Compound  Symmetry  Case  Theory  Remark  Result  experiment
RbCdYBr5Cl  P1, No. 1  -  LAK  -  me* 0.60 m_e  -
Zr2NiS4  Cm, No. 8  -  hybrid DFT (HSE06)  -  lattice constant a 13.24 Å; unit-cell parameter b 3.678 Å; length of lattice vector c 6.294 Å; ρ 4.547 g cm⁻³; average nearest-neighbor distance ⟨dNN⟩ 2.358 Å; β (conventional cell) 118.3 degrees  -
Mg3HgSSe3  Amm2, No. 38  -  SG4  -  bulk elastic modulus 51 GPa  -
NbVRu  I4mm, No. 107  -  PET-MAD-S 1.6 (machine-learned potential)  -  bulk elastic modulus 193 GPa  -
α-O  C2/m  at 6 GPa  HSE06+D3  -  mean atomic volume 13 A^3/atom  -
Co2CuAl  I4/mmm  -  OFR2  -  E_f -0.1 eV atom⁻¹  -
SrBi2O4  C2/m, No. 12  -  rVV10  -  wavenumber of the lowest-lying optical phonon at the Brillouin zone centre (negative if imaginary) 36.94 cm⁻¹  -
stannite Cu2ZnGeS4  I-42m  -  DFT-LDA  -  wavenumber of the lowest-lying optical phonon at the Brillouin zone centre (negative if imaginary) 82.89 cm⁻¹  -
La3N2  R-3m, No. 166  using the Y3N2 cell parameters  DFT-LDA  -  near-Fermi-level density of states (DOS, window half-width ≈ 0.2 eV) 0.360 states/eV per atom  -
In6P2As3Sb  P-4m2  -  DFT-LDA  -  mean atomic volume 28 A^3/atom  -
BaIrRhP2  I-4m2, No. 119  -  DFT (PBEsol)  without LO-TO splitting  highest phonon wavenumber at q = 0 (without LO–TO splitting) 417 cm⁻¹  -
Zr3SeTe5  P3m1  +1.6% biaxial strain in the (0001) plane  r2SCAN+D3(BJ)  without LO-TO splitting  highest phonon wavenumber at q = 0 (without LO–TO splitting) 225 cm⁻¹  -
Cd2Al2O5  Ima2, No. 46  -  MS1  -  mean atomic volume 11 A^3/atom  -
TaV  Pm-3m, No. 221  periodic 1/1 multilayer  DFT (r2SCAN)  -  ρ 12.27 g cm⁻³; average nearest-neighbor distance ⟨dNN⟩ 2.732 Å; lattice constant a 3.155 Å; avg. distance from Ta to its 8 NNs 2.732 Å; avg. distance from V to its 8 NNs 2.732 Å  -
Li5NBr2  Immm, No. 71  +1.12% [010]/[100] shear strain  DFT (r2SCAN)  -  strain energy per atom 0.165 meV per atom; τ_shear 0.275 GPa  -
LaAg2Al2  I4/mmm, No. 139  biaxially strained by -1.5% in the (110) plane  hybrid DFT (HSE06)  -  near-Fermi-level density of states (DOS, window half-width ≈ 0.2 eV) 0.431 states/eV per atom; strain energy per atom 3.843 meV per atom; mean biaxial stress (tension positive) -1.907 GPa  -
Zr2HfN3  Immm, No. 71  -  r2SCAN+D3(BJ)  -  mean atomic volume 12 A^3/atom  -
Cd3InGa2Sb3S3  Cm, No. 8  -  MACE-MPA-0 (machine-learned potential)  -  E_f -0.4 eV atom⁻¹  -
Co2Ir2Ni  Cm, No. 8  -  PBEsol+SOC  -  magnetization M 0.6 Bohr magnetons per atom  -
cubic Sr2Si  -  -  DFT (r2SCAN)  -  isotropic shear modulus μ (Hill approximation) 19.70 GPa; VRH-averaged elastic modulus E 48.79 GPa; elastic constant C11 70.28 GPa; elastic constant C12 11.42 GPa; elastic constant C44 14.98 GPa  -
BaSrCa2Li  P4/mmm, No. 123  -  PBEsol+D3(BJ)  -  mean atomic volume 43 A^3/atom  -
La2NSeF  C2/m, No. 12  -  DFT (r2SCAN)  -  static k value 20  -
VPbO2  R-3m, No. 166  uniaxial strain ∥ [11-20]: -1%  BEEF-vdW  -  near-Fermi-level density of states (DOS, window half-width ≈ 0.2 eV) 0.897 states/eV per atom; Fermi velocity averaged over the Fermi surface 2.191 10⁵ m/s; spin polarization P close to the Fermi level 91.12 %; maximum atom-resolved spin moment 1.745 Bohr magnetons; strain energy per atom -2.206 meV per atom; uniaxial stress (tension positive) 0.779 GPa  -
orthorhombic SnS  Pnma, No. 62  -  DFT (PBEsol)  doubtful: it relaxed to a cell whose proportions differ from the given one's by over 8%  mean atomic volume 23 A^3/atom  volume 24.54 Å³/atom (diffraction)
Li2CaI4  Cmmm, No. 65  -  optB88-vdW  -  mean atomic volume 33 A^3/atom  -
Hf2CSn  R-3m, No. 166  -  vdW-DF2  -  near-Fermi-level density of states (DOS, window half-width ≈ 0.2 eV) 0.471 states/eV per atom; Fermi velocity averaged over the Fermi surface 5.510 10⁵ m/s  -
Rb3Cl2Br  P-3m1, No. 164  -  SevenNet-0+D3(BJ) (machine-learned potential)  -  elastic constant C44 12.84 GPa; Poisson's ratio (Voigt–Reuss–Hill average) 0.248; speed of sound (longitudinal, polycrystalline) 2.915 km s⁻¹; vt (polycrystal) 1.687 km s⁻¹; Debye temperature from elastic wave velocities 166.4 K  -
ordered Sc0.5Al0.5N  P3m1, No. 156  under uniaxial strain of -2.25% in the [11-20] direction, other dimensions fixed  DFT (r2SCAN)  -  average nearest-neighbor distance ⟨dNN⟩ 1.925 Å; minimum first-shell distance around Sc 2.011 Å; longest Sc–neighbour distance in the first coordination sphere 2.148 Å  -
YAlSn  P-6m2  -  DFT (r2SCAN)  -  near-Fermi-level density of states (DOS, window half-width ≈ 0.2 eV) 0.194 states/eV per atom; Fermi velocity averaged over the Fermi surface 4.703 10⁵ m/s  -
PbSiGe2  C2/m, No. 12  -  PET-OMAD-S (machine-learned potential)  without LO-TO splitting  highest phonon wavenumber at q = 0 (without LO–TO splitting) 358 cm⁻¹  -
TiCr2  Fd-3m, No. 227  -  MACE-MPA-0 (machine-learned potential)  -  wavenumber of the lowest-lying optical phonon at the Brillouin zone centre (negative if imaginary) 177.6 cm⁻¹  -
In5Sb3S3  Pmm2, No. 25  using the In5Sb3Se3 cell parameters  PET-OMat-S (machine-learned potential)  -  wavenumber of the lowest-lying optical phonon at the Brillouin zone centre (negative if imaginary) 24.85 cm⁻¹  -